r²SCAN+D3(BJ)-ATM gives TiGe (space group Pnma) a mean atomic volume of 16 Å³ per atom.
OFR2 predicts that monoclinic CdSbO2Cl (space group P21/m, no. 11) has a mean atomic volume of 18 Å³ per atom.
DFT (PBEsol) predicts that trigonal Ti6CO2 (space group P-31m, no. 162) has a mean atomic volume of 12 Å³ per atom.
GFN1-xTB (tight binding) predicts that B2NP (space group R3m) (+4.5% biaxial strain in the (10-10) plane) has a mean atomic volume of 10 Å³ per atom.
r²SCAN+SOC predicts that tetragonal BaSrCuO2Se (space group I4/mmm, no. 139) (+1% biaxial strain parallel to (001)) has a mean atomic volume of 19 Å³ per atom.
optB88-vdW gives monoclinic Rb4HIBr2 (space group P2/m, no. 10) a mean atomic volume of 41 Å³ per atom.
In experiments on LuH2 (Fm-3m), the volume is 10.62 Å³/atom (diffraction). DFT (PBEsol) predicts that fluorite-type LuH2 (space group Fm-3m) has a mean atomic volume of 10 Å³ per atom.
SevenNet-l3i5 (machine-learned potential) predicts that rhombohedral In4GaPSb4 (space group R3m, no. 160) has a mean atomic volume of 33 Å³ per atom.
In the lab, unstrained InP (F-43m) shows a volume of 25.03 Å³/atom (diffraction). r2SCAN meta-GGA gives WZ indium phosphide (+1.5% strain applied along the [1-100] axis) a mean atomic volume of 26 Å³ per atom.
DFT (PBEsol) predicts that cubic Nb6NiPt (space group Pm-3, no. 200) has a mean atomic volume of 16 Å³ per atom.
Stillinger-Weber (force field) predicts that rhombohedral Zn5SSe4 (space group R3m, no. 160) (-1.2% biaxial strain parallel to (11-20)) has a mean atomic volume of 22 Å³ per atom.
In experiments on K2HgCl4 (Pnma), the volume is 30.60 Å³/atom (diffraction). r2SCAN meta-GGA predicts that monoclinic K2HgCl4 (space group C2/m, no. 12) has a mean atomic volume of 29 Å³ per atom.